compound	symmetry	system	functional	remark	calculated VBM–CBM gap [eV]	experiment
Ba<sub>3</sub>GaO<sub>3</sub>(BO<sub>3</sub>)	P2<sub>1</sub>, No. 4	spin-restricted	r²SCAN+U	-	3.89	-
Ag<sub>2</sub>HgI<sub>4</sub>	I-4, No. 82	-	HSEsol	-	2.20	Ag2HgI4 (I-4): band gap 2.45 eV (nanostructure, diffuse reflectance)
La<sub>2</sub>NiFeO<sub>6</sub>	P2<sub>1</sub>/c, No. 14	-	r²SCAN+U	-	0.00	-
MgFeSn4	I422	-	DFT (PBEsol)	-	0.00	-
Cs<sub>3</sub>Sn<sub>2</sub>Br<sub>7</sub>	I4/mmm, No. 139	-	HSEsol	-	1.16	-
Hf<sub>2</sub>FeP<sub>2</sub>	P-3m1, No. 164	-	r²SCAN+rVV10	-	0.00	-
wurtzite BeO	P6<sub>3</sub>mc, No. 186	-	DFT (PBE)	-	7.45	band gap 10.6 eV
half-Heusler HfNiSn	F-43m	-	DFT (PBE)	-	0.39	band gap 0.22 eV (half-Heusler, approximate, undoped)
Li<sub>2</sub>CuO<sub>2</sub>	Immm, No. 71	-	HSE06 hybrid DFT	-	3.47	-
LaWN3	R3c	-	HSE06 with spin-orbit coupling	-	1.92	band gap 1.2 eV (powder)
FeAsO<sub>4</sub>	I4<sub>1</sub>md, No. 109	-	HSE06 hybrid DFT	-	2.07	-
Mn<sub>2</sub>VSbO<sub>6</sub>	P2<sub>1</sub>/c, No. 14	-	r²SCAN+U	-	1.58	-
Ba2TmO3F	I4mm	-	HSE06 hybrid DFT	4f levels left out	5.06	-
BeF<sub>2</sub>	I-43m, No. 217	-	HSE06 hybrid DFT	-	10.40	-
RbPbSb	Imm2	-	HSE06 hybrid DFT	-	0.67	-
BNI	Aem2, No. 39	-	r²SCAN+rVV10	-	0.90	-